{"compound": "Sn2Rh", "space_group": "Fm-3m, cubic", "measured": "Sn2Rh (I4/mcm): volume = 19.37 Å³/atom (diffraction)", "method": "HSE06", "V/N [Å^3/atom]": 21}
{"compound": "Nb3VC2N2", "space_group": "Pmm2", "method": "PBEsol", "bulk modulus B [GPa]": 308}